{"formula": "BeH2", "sg": "I-42d", "xc": "HSE06 hybrid DFT", "mean atomic volume [Å3/atom]": 8.1, "measured": "BeH2 (Ibam): volume 8.09 Å³/atom (diffraction)"}
{"formula": "Al3 Mn1 Sb3 Se1", "sg": "Pmm2", "xc": "HSE06 hybrid DFT", "mean atomic volume [Å3/atom]": 28.4}
{"formula": "CaCu2O4 (calcium copper oxide)", "sg": "I41/a", "xc": "r²SCANh", "mean atomic volume [Å3/atom]": 10.8}
{"formula": "Zn3NiO4 (zinc nickel oxide)", "sg": "Cm", "xc": "r²SCAN+U", "mean atomic volume [Å3/atom]": 11.8}
{"formula": "Rb3LiF4 (rubidium lithium fluoride)", "sg": "R-3c", "xc": "r2SCAN meta-GGA", "mean atomic volume [Å3/atom]": 19.4}
{"formula": "YTiTaO6 (yttrium titanium tantalum oxide)", "sg": "P2/m", "xc": "r²SCANh", "mean atomic volume [Å3/atom]": 12.4}
{"formula": "Lu3Pt4", "sg": "R-3", "xc": "r2SCAN meta-GGA", "mean atomic volume [Å3/atom]": 19.4}
{"formula": "Cs3GaO3 (cesium gallium oxide)", "sg": "C2/m", "xc": "r²SCAN+U", "mean atomic volume [Å3/atom]": 23.4}
{"formula": "HfZrRh2Sb2 (hafnium zirconium rhodium antimonide)", "sg": "P-4m2", "xc": "r2SCAN meta-GGA", "mean atomic volume [Å3/atom]": 20.6}
{"formula": "Ba1 Po3 Zr1", "sg": "Pnma", "xc": "r²SCAN+rVV10", "mean atomic volume [Å3/atom]": 35.9}
{"formula": "H2 Mo1 S2 Ti1", "sg": "Pmc21", "xc": "r²SCAN+rVV10", "mean atomic volume [Å3/atom]": 11.6}
{"formula": "MgSn(BO3)2", "sg": "R-3", "xc": "HSE06 hybrid DFT", "mean atomic volume [Å3/atom]": 9.6, "measured": "volume 9.55 Å³/atom (diffraction)"}
{"formula": "As1 Cd2 P1", "sg": "P21/c", "xc": "r²SCAN+rVV10", "mean atomic volume [Å3/atom]": 22.4}
{"formula": "TaZn2 Laves phase", "xc": "r2SCAN meta-GGA", "mean atomic volume [Å3/atom]": 14.5}
{"formula": "fluorite-type PtGa2", "xc": "r2SCAN meta-GGA", "mean atomic volume [Å3/atom]": 17.4, "measured": "volume 17.21 Å³/atom (diffraction)"}
{"formula": "Cu-Ga compound CuGa", "sg": "P-6m2", "xc": "r²SCAN+rVV10", "mean atomic volume [Å3/atom]": 13.4}
{"formula": "CaMgAu4O8", "sg": "I-4", "xc": "r2SCAN meta-GGA", "mean atomic volume [Å3/atom]": 12.3}
{"formula": "PdS (palladium sulfide)", "sg": "P63/mmc", "xc": "r2SCAN meta-GGA", "mean atomic volume [Å3/atom]": 16.2, "measured": "PdS (P42/m): volume 17.08 Å³/atom (diffraction)"}
{"formula": "O12 Rb4 Si5", "sg": "P42/n", "xc": "r2SCAN meta-GGA", "mean atomic volume [Å3/atom]": 16.7}
{"formula": "C2 Si1 V3", "sg": "P63/mmc", "xc": "r2SCAN meta-GGA", "mean atomic volume [Å3/atom]": 10.4}
{"formula": "Li-La-Sn-Bi compound LiLaSnBi", "sg": "P4/nmm", "xc": "r²SCAN+rVV10", "mean atomic volume [Å3/atom]": 27.6}
{"formula": "As3 P1 Sn2 Zn2", "sg": "C2", "xc": "r²SCAN+rVV10", "mean atomic volume [Å3/atom]": 24.3}
{"formula": "Sr3PbTe4 (strontium lead telluride)", "sg": "Pm-3m", "xc": "r²SCAN+rVV10", "mean atomic volume [Å3/atom]": 36.4}
{"formula": "SrOs2O6 (strontium osmium oxide)", "sg": "P-31m", "xc": "r2SCAN meta-GGA", "mean atomic volume [Å3/atom]": 14.0}
{"formula": "Y-Co-Al compound Y2Co3Al9", "sg": "Cmcm", "xc": "r2SCAN meta-GGA", "mean atomic volume [Å3/atom]": 15.5, "measured": "volume 15.83 Å³/atom (diffraction)"}
{"formula": "Ag2 Ba1 Ge1 Te4", "sg": "I222", "xc": "r²SCAN+rVV10", "mean atomic volume [Å3/atom]": 32.0}
{"formula": "In4Se5", "sg": "C2", "xc": "r²SCAN+rVV10", "mean atomic volume [Å3/atom]": 27.6}
{"formula": "Hg-Cd-In compound Hg3Cd3In", "sg": "I4mm", "xc": "r2SCAN meta-GGA", "mean atomic volume [Å3/atom]": 23.7}
{"formula": "Ba3 Hf2 K1 Nb2 O12", "sg": "P-4m2", "xc": "r2SCAN meta-GGA", "mean atomic volume [Å3/atom]": 13.9}
{"formula": "Hf3ZrO8", "sg": "P1", "xc": "r2SCAN meta-GGA", "mean atomic volume [Å3/atom]": 11.2}
{"formula": "Ca2CrRe2O12", "sg": "P21", "xc": "r2SCAN meta-GGA", "mean atomic volume [Å3/atom]": 16.9}
{"formula": "Br1 I2 Li2 Rb1", "sg": "P-4m2", "xc": "r²SCAN+rVV10", "mean atomic volume [Å3/atom]": 32.5}